Simulation summary

vdW-DF-cx gives oxygen (O) (#63) (P = 1.5 GPa) (remark: without LO-TO splitting) a highest phonon wavenumber at q = 0 (without LO–TO splitting) of 1530 cm^-1.
LDA predicts that BeZnSeTe (P3m1) has a formation energy per atom of -0.53 eV atom⁻¹.
WC predicts that inverse perovskite Sc3InN (-2% [111] uniaxial strain) has a DOS within ~0.2 eV of EF of 0.470 states/eV per atom.
r²SCAN gives RuPtCuAl (#47) a lowest zone-center optical phonon frequency (negative if imaginary) of 98.32 cm^-1.
r²SCAN predicts that HfZr2NbN4 (P3m1) has a resistivity ρ at 300 K of 50.2 micro-ohm cm.
LDA gives InAl5AsSb5 (#156) (+1.5% (11-20) biaxial strain) a strain energy of 4.569 meV per atom and an avg. in-plane stress (+ = tension) of 1.708 GPa.
PET-MAD-S 1.6 (machine-learned potential) predicts that Ag5In (#155) has a compression modulus of 78 GPa.
HISS+SOC predicts that BaMg2Si2 (#139) has a calculated energy band gap of 0.00 eV.
r²SCAN gives β-niobium subcarbide a mean atomic volume of 14.0 Å³/atom.
vdW-DF-cx gives LaFeCo2 (#166) a DOS within ~0.2 eV of EF of 1.120 states/eV per atom, an average Fermi velocity of 2.173 10⁵ m/s, a spin polarisation near the Fermi level of -27.71 % and a maximum local spin moment of 1.797 μ_B.
PBEsol gives NaIrF6 (#148) (remark: doubtful: two programs disagree under PBEsol) a lowest zone-center optical phonon frequency (negative if imaginary) of 50.36 cm^-1.
HSE06 gives RbCdIrI4Cl2 (#5) a mean atomic volume of 38.2 Å³/atom.
r²SCAN gives Nb5Co (#10) an a-axis length of 4.556 Å, a lattice parameter b of 3.254 Å, a lattice parameter c of 7.108 Å, a volumetric mass density of 8.705 g/cc, a mean nearest-neighbor separation of 2.717 Å and a mean bond length at the Co site for 8-fold coordination of 2.748 Å.
PBEsol gives Sc3Ru3Ge2Si (P-62m) a lowest zone-center optical phonon frequency (negative if imaginary) of 133.0 cm^-1, a phonon contribution to the basal-plane electrical resistivity at 300 K of 746.9 micro-ohm cm, a c-axis electron-phonon resistivity at 300 K of 25.85 micro-ohm cm, a λe-ph of 0.339 and a mean free path le of conduction electrons at 300 K of 3.810 nm.
PET-MAD-S 1.6 (machine-learned potential) predicts that Sr2CdO3 (#164) has a mean atomic volume of 15.6 Å³/atom.
SevenNet-l3i5 (machine-learned potential) predicts that ordered SnCdSe1.5Te0.5 (#6) (remark: doubtful: it relaxed to a cell whose proportions differ from the given one's by over 8%) has a lowest zone-center optical phonon frequency (negative if imaginary) of -28.91 cm^-1.
LAK predicts that Hf2GaC (#194) has a formation energy per atom of -0.83 eV atom⁻¹.
MS-B86bl predicts that HfZrMoCo (#99) has a formation energy per atom of -0.21 eV atom⁻¹.
PET-MAD-S 1.6 (machine-learned potential) gives FrLuS2 (#194) a Hill shear modulus of 25.12 GPa, an isotropic Young's modulus in the Voigt–Reuss–Hill (VRH) scheme of 63.42 GPa, an elastic constant C11 of 84.16 GPa, an elastic constant C12 of 26.24 GPa, an elastic constant C13 of 20.22 GPa and an elastic constant C33 of 98.73 GPa.
MACE-MPA-0 (machine-learned potential) predicts that Rb2TlInO4 (P2/m) (remark: without LO-TO splitting) has a highest phonon wavenumber at q = 0 (without LO–TO splitting) of 422 cm^-1.
MS-PBEl predicts that Ti3Au (#123) has a mean atomic volume of 17.0 Å³/atom. As measured, Ti3Au (Pm-3m) has a volume of 17.83 Å³/atom (diffraction).
PBEsol+D3(BJ) gives H2Hg2O3 (P-3m1) a formation energy per atom of -0.57 eV atom⁻¹.
r2SCAN-L predicts that CrRu2Zn (#225) (P = 10 GPa) has a DOS within ~0.2 eV of EF of 0.703 states/eV per atom and an average Fermi velocity of 2.774 10⁵ m/s.
HSE06 gives Hf2Ir6C (Fm-3m) a calculated energy band gap of 0.00 eV.